Calculated properties

Al2 O6 Pb1 Zr1 (Imm2, no. 44), -4.5% equibiaxial strain in (010)
functional: SevenNet-l3i5 (machine-learned potential)
volume: 11 Å³/atom

Hf1 N3 Ti1 V1 (P3m1, no. 156)
functional: DFT-PBE
remark: doubtful
density of states within about 0.2 eV of the Fermi level: 0.514 states/eV per atom

K2 O7 Sr1 V2 (I4/mmm, no. 139)
functional: PBE+U
volume: 13 Å³/atom

La1 Mg2 O2 P1 (I4/mmm, no. 139)
functional: DFT-PBEsol
density: 4.256 g/cm³
mean distance to the nearest neighbour: 2.280 Å
lattice constant a: 4.044 Å
lattice constant c: 11.95 Å
mean distance from the La site to its 2 nearest neighbours: 2.486 Å

ordered AgIn0.5Ga0.5S2 (I-4, no. 82)
functional: DFT-PBE
hole mass (harmonic mean over directions): 0.313 m_e

O6 Re1 W1 (P4/mmm, no. 123)
functional: WC
density of states within about 0.2 eV of the Fermi level: 0.161 states/eV per atom

beta-MgCl2 (P-3m1), +1.5% biaxial strain in the (0001) plane
functional: PBEsol+D3(BJ)
volume: 21 Å³/atom
experiment: unstrained MgCl2 (P-3m1): volume = 22.68 Å³/atom (diffraction)

O10 Ta3 V1 (Pm, no. 6), 2 GPa
functional: DFT-PBEsol
lattice constant a: 6.105 Å
lattice constant b: 3.716 Å
lattice constant c: 7.157 Å
density: 7.717 g/cm³
mean distance to the nearest neighbour: 1.898 Å
shortest distance from O to its first shell of neighbours: 1.801 Å

S4 Sn1 Ti1, two-dimensional crystal
functional: DFT-HSE06
remark: doubtful: the step to a band edge, which was taken from another method's bands, may not hold here
calculated smallest direct gap: 1.533 eV

O3 Te1 Tl2 (C2/m, no. 12)
functional: DFT-PBE
remark: doubtful
hole mass (harmonic mean over directions): 1.247 m_e

Al1 B3 N4 (Imm2, no. 44), 3 GPa
functional: rev-vdW-DF2
volume: 9 Å³/atom

FeSb (P63/mmc), no spin
functional: DFT (LDA)
density of states within about 0.4 eV of the Fermi level: 1.362 states/eV per atom

Pb2ZrSnO6 (P4/mmm)
functional: HSE06@PBE
calculated band gap: 3.6 eV

ordered InSb0.75P0.25 (P-43m, no. 215)
functional: PET-OMAD-S (machine-learned potential)
formation energy: -0.1 eV/atom

2H-WSSe
functional: optB88-vdW
hole mass (harmonic mean over directions): 0.799 m_e

rock-salt BAs
functional: DFT-r2SCAN
formation energy: 0.9 eV/atom

Al1 Na1 Si1 (P4/nmm, no. 129), +1% biaxial strain in (110), no Poisson relaxation
functional: DFT-PBE
mean distance to the nearest neighbour: 2.770 Å
shortest distance from Si to its first shell of neighbours: 2.583 Å
longest distance from Si to its first shell of neighbours: 2.583 Å

clausthalite (PbSe), R3m symmetry prior to optimization
functional: r2SCAN+rVV10+SOC
volume: 29 Å³/atom
experiment: volume = 28.67 Å³/atom (298 K, diffraction)

Sb1 Se2 (C2/c, no. 15)
functional: DFT-r2SCAN
calculated band gap: 0.3 eV

Co1 Fe1 Pt2 (Cmmm, no. 65), [001], [010] shear strain component = +3%
functional: DFT-r2SCAN
magnetic moment: 1.5 μB/atom

Al1 N1, under uniaxial strain of -1.5% in the [11-20] direction
functional: DFT-PBEsol
lattice constant a: 3.112 Å
lattice constant c: 4.999 Å
density: 3.278 g/cm³
mean distance to the nearest neighbour: 1.884 Å
shortest distance from Al to its first shell of neighbours: 1.884 Å
longest distance from Al to its first shell of neighbours: 1.902 Å
experiment: unstrained Al1 N1 (2H, P63mc): density = 3.26 g/cm³; unstrained Al1 N1 (P63mc): a = 3.111, c = 4.978 Å

O6 Ru1 Sn1 Sr2 (C2/m, no. 12)
functional: r2SCAN+rVV10
magnetic moment: 0.2 μB/atom

Cl1 K1
functional: DFT-PBE
density: 1.906 g/cm³
mean distance to the nearest neighbour: 3.190 Å
lattice constant a: 6.381 Å
mean distance from the K site to its 6 nearest neighbours: 3.190 Å
experiment: density = 2 g/cm³ (sylvite), a = 6.28 Å (298 K, x-ray diffraction)

chalcopyrite CuAlTe2, +2.4% [110] uniaxial strain, lateral dimensions fixed
functional: revTPSS
calculated band gap: 1.1 eV
experiment: unstrained CuAlTe2 (I-42d): band gap = 2.06 eV

As2 Ga2 In1 P1 (Imm2, no. 44)
functional: PET-OMat-S (machine-learned potential)
volume: 25 Å³/atom

K2 La1 Lu1 Te4 (C2/m, no. 12)
functional: DFT-PBE
hole mass (harmonic mean over directions): 0.364 m_e

Mn1 O5 Si1 Tl2 (P4/nmm, no. 129)
functional: DFT-r2SCAN
magnetic moment: 0.0 μB/atom

ordered GaP0.4As0.6 (R3m, no. 160), -1.5% equibiaxial strain in (0001)
functional: DFT-PBEsol
volume: 21 Å³/atom

cubic perovskite BaTiO3, +3% biaxial strain in (110), no Poisson relaxation
functional: DFT-PBEsol
energy relative to the unstrained cell: 27.82 meV/atom
mean in-plane stress, positive in tension: 11.23 GPa

Ir1 Ni2 Pt1 Si4 (Pm, no. 6)
functional: DFT-r2SCAN
lattice constant a: 5.288 Å
lattice constant b: 3.481 Å
lattice constant c: 5.834 Å
density: 9.541 g/cm³
mean distance to the nearest neighbour: 2.349 Å
β of the conventional cell: 90.28 °

ordered In0.6Ga0.4As0.2Sb0.8 (R3m, no. 160)
functional: SCAN
remark: doubtful
density of states within about 0.2 eV of the Fermi level: 0.064 states/eV per atom

Al1 Ga1 Se3 (Cm, no. 8)
functional: DFT-PBEsol
density: 5.025 g/cm³
mean distance to the nearest neighbour: 2.442 Å
lattice constant a: 16.09 Å
lattice constant b: 3.810 Å
lattice constant c: 7.390 Å
β of the conventional cell: 103.2 °